DFT results

Sr2ZrTiO6 [Amm2] by GW (G0W0@PBE) => calculated E$_{gap}$ 3.9 eV
Zn$_{2}$Cd$_{2}$O$_{3}$S [P4/mmm, No. 123] by GGA-PBEsol => calculated E$_{gap}$ 0.0 eV
HfZr$_{2}$NbO$_{8}$ [P2/m, No. 10] by GGA-PBEsol => calculated E$_{gap}$ 0.0 eV
LiNaO [P4/nmm], -0.8% biaxial strain in the (001) plane by PBE0@PBE => calculated E$_{gap}$ 5.8 eV
Cd$_{4}$HgTe$_{5}$ [Imm2, No. 44], +0.5% [100] uniaxial strain by DFT-LDA => calculated E$_{gap}$ 0.4 eV [measured: unstrained Cd4HgTe5 (alloy, F-43m): band gap 1.05 eV (300 K, optical transmission)]
NaCl-type AgCl, ε$_{biax}$ = -0.5% in the (001) plane by GW (G0W0@LDA) => calculated E$_{gap}$ 2.3 eV [measured: unstrained AgCl (Fm-3m): band gap 3.2 eV (298 K)]
Fe$_{3}$SSe$_{2}$ [P$\bar{6}$m2, No. 187] by WC => calculated E$_{gap}$ 0.0 eV
PbSe [Cmcm, No. 63] by HSE06@PBE => calculated E$_{gap}$ 1.2 eV [measured: PbSe (Fm-3m): band gap 0.27 eV (approximate)]
H$_{2}$Mg$_{2}$SiO$_{5}$ [Imm2, No. 44], under biaxial strain of +2% in the (001) plane, other dimensions fixed by HSE06@PBE => calculated E$_{gap}$ 6.0 eV
Cu$_{2}$InGaO$_{4}$ [C2/m, No. 12], -1% [001] uniaxial strain by r²SCANh+D4 => calculated E$_{gap}$ 1.6 eV
MgZnO$_{2}$ [R$\bar{3}$m, No. 166] by GLLB-SC => calculated E$_{gap}$ 4.9 eV [measured: Mg0.5Zn0.5O (alloy): band gap 4.5 eV (film, metastable solid solution)]
CdCoS2 [R3m] by DFT-LDA => calculated E$_{gap}$ 0.0 eV
Ag$_{2}$Cu$_{3}$NiSn$_{2}$ [Amm2, No. 38], ε$_{biax}$ = +2% in the (001) plane by DFT-LDA => calculated E$_{gap}$ 0.0 eV
BaCaTi$_{2}$O$_{6}$ [P4/mmm, No. 123], -0.5% [110] uniaxial strain by r²SCAN => calculated E$_{gap}$ 2.2 eV
GaInSb$_{2}$ [P3m1, No. 156] by PBE0 (remark: doubtful: the step to a band edge, which was taken from another method's bands, may not hold here) => calculated E$_{gap}$ 0.8 eV [measured: Ga0.5In0.5Sb (alloy, F-43m): band gap 0.43 eV]
rutile GeO$_{2}$, under 7.5 GPa by GW (G0W0@LDA) => calculated E$_{gap}$ 4.1 eV [measured: GeO2 (rutile, P42/mnm) at ambient pressure: band gap 4.68 eV (10 K, optical absorption)]